Calculated properties

formula	symmetry	theory	remark	formation energy per atom [eV/atom]	measured
cubic CoRh	Pm-3m, #221	DFT-PBE	doubtful: it includes the strain energy of another functional's geometry	0.18	-
tetragonal BiO6Pb2Ta	I4/m, #87	SevenNet-l3i5 (machine-learned potential)	-	-1.72	-
monoclinic MoSnTe4	P2/m, #10	MS2	doubtful: it includes the strain energy of another functional's geometry	-0.09	-
monoclinic Pb2SSe	C2/m, #12	DFT (LDA)	doubtful: it includes the strain energy of another functional's geometry	-0.54	-
hexagonal iron(III) iodide	P6_3/mcm, #193	DFT-r2SCAN	doubtful: it includes the strain energy of another functional's geometry	-0.29	-
half-Heusler ScAuSn	F-43m	DFT-r2SCAN	-	-0.86	-
orthorhombic Si4Ta3Zr	Pmm2, #25	DFT-r2SCAN	doubtful: it includes the strain energy of another functional's geometry	-0.28	-
tetragonal S10SbTa3	P4mm, #99	DFT-r2SCAN	doubtful: it includes the strain energy of another functional's geometry	-0.37	-
AgScOSe	Pmm2	PBE+D3(BJ)	-	-1.17	-
monoclinic Mg5Se2Te3	Cm, #8	DFT-PBEsol	-	-0.97	-
Re2SeTe3	P21/m	DFT (LDA)	doubtful: it includes the strain energy of another functional's geometry	-0.06	-
rhombohedral copper stannate	R-3, #148	SevenNet-0 (machine-learned potential)	-	-1.09	-
NaGdNi6O8	R3	PBE+U	-	-1.39	-
orthorhombic CN4Nb3Zr2	Immm, #71	MACE-MPA-0 (machine-learned potential)	-	-1.15	-
Ba2HfZrTe6	P-3m1	PET-MAD-S 1.6 (machine-learned potential)	-	-1.40	-
15R-ZnS	R3m	r²SCAN+D4	-	-1.04	ZnS (β, F-43m): formation enthalpy -203 kJ/mol
cubic Ba2O6PbSn	Fm-3m, #225	PW91	-	-1.94	-
hexagonal silica	P6_222, #180	DFT-PBEsol	-	-2.84	SiO2 (P3121): formation enthalpy -910.9 kJ/mol (298 K, Kubaschewski thermochemical tables)
orthorhombic Cr2MoO9	Cmmm, #65	DFT-r2SCAN	doubtful: it includes the strain energy of another functional's geometry	-1.51	-
monoclinic Hg2STe3Zn2	Pm, #6	DFT-PBE	doubtful: it includes the strain energy of another functional's geometry	-0.30	-
Ga5AsSb4	R3m	PET-OMAD-S (machine-learned potential)	-	-0.14	-
NbCrN	P4/nmm	RPBE	doubtful: it includes the strain energy of another functional's geometry	-0.66	-
W2V2S7Se	Pm	r²SCAN+rVV10	doubtful: it includes the strain energy of another functional's geometry	-0.98	-
cubic titanium nitride	F-43m, #216	revPBE	-	-1.51	TiN (cubic, Fm-3m): formation enthalpy -338 kJ/mol (298 K)
cubic As4Hf3	I-43d, #220	DFT-PBE	doubtful: it includes the strain energy of another functional's geometry	-0.78	-
hexagonal BN2Sb	P-6m2, #187	rev-vdW-DF2	-	1.50	-
rhombohedral AlIn6P7	R3m, #160	PET-MAD-S 1.6 (machine-learned potential)	-	-0.41	-
rhombohedral Cs2F12MnNi3	R-3m, #166	PBE+U	-	-2.60	-
tetragonal As2GaIn4P3	I-4m2, #119	SevenNet-0 (machine-learned potential)	-	-0.24	-
ThCr2Si2-type As2LaNi2	-	DFT-PBEsol	-	-0.87	-
anti-K2NiF4-type Ba4OSb2	-	DFT-PBEsol	-	-1.58	-
orthorhombic Cs4FHI2	Cmmm, #65	WC	-	-1.72	-